{"compound": "tetragonal Pd9FeMn2", "space_group": "P4/mmm", "method": "SevenNet-0 (machine-learned potential)", "enthalpy of formation [eV atom⁻¹]": -0.16}
{"compound": "tetragonal Cu6Ca2P5", "space_group": "I4/mmm", "method": "PBE+D3(BJ)", "electronic DOS in a window of about ±0.4 eV centered on the Fermi energy [states/eV per atom]": 0.206}
{"compound": "rhombohedral Sr2BaP2O8", "space_group": "R-3m", "system": "biaxial ε_∥ = +4.5%, (0001) plane", "method": "DFT (r2SCAN)", "orientationally averaged effective hole mass (harmonic average) [m_0]": 2.286}
{"compound": "monoclinic PtSnS2Se2", "space_group": "P2/m", "method": "HSE06@PBE", "calculated electronic band gap [eV]": 0.74}
{"compound": "hexagonal TlCo2Li", "space_group": "P63/mmc", "method": "SevenNet-l3i5 (machine-learned potential)", "lowest optical phonon frequency at Γ (imaginary shown as negative) [1/cm]": 36.13}
{"compound": "2H β-GaSe", "method": "PBE+D3(BJ)", "density ρ [g/cm^3]": 5.033, "avg. NN distance r_NN [Å]": 2.460, "unit cell dimension a [Å]": 3.770, "lattice constant c [Å]": 15.94, "shortest Ga–X distance (X any atom) [Å]": 2.443, "experiment": "density = 5.03 g/cm³ (hexagonal), a = 3.75, c = 15.92 Å (diffraction)"}
{"compound": "rhombohedral ZnCdPBr", "space_group": "R3m", "method": "r²SCAN+rVV10", "electronic DOS in a window of about ±0.2 eV centered on the Fermi energy [states/eV per atom]": 0.075}
{"compound": "GaAlNSb", "space_group": "R3m", "method": "PBE+D4", "remark": "doubtful: the k-mesh, or the interpolation on it, may be too coarse", "electronic DOS in a window of about ±0.2 eV centered on the Fermi energy [states/eV per atom]": 0.223, "avg. Fermi velocity v_F [10⁵ m/s]": 9.899}
{"compound": "hexagonal TiTa2N3", "space_group": "P-6m2", "system": "under 4 GPa pressure", "method": "AM05", "electronic DOS in a window of about ±0.2 eV centered on the Fermi energy [states/eV per atom]": 0.404}
{"compound": "tetragonal NbVK2O6", "space_group": "P4/mmm", "method": "DFT-PBEsol", "density ρ [g/cm^3]": 4.488, "avg. NN distance r_NN [Å]": 2.070, "unit cell dimension a [Å]": 3.900, "lattice constant c [Å]": 7.734, "⟨d⟩ from the V site to its 6 NNs [Å]": 1.920}
{"compound": "cubic In4CN3", "space_group": "Pm-3m", "method": "DFT-PBE", "remark": "doubtful: it includes the strain energy of another functional's geometry", "enthalpy of formation [eV atom⁻¹]": 0.63}
{"compound": "trigonal ordered InSe0.75S0.25", "space_group": "P3m1", "method": "PBE+D3(BJ)", "remark": "doubtful", "density ρ [g/cm^3]": 5.292}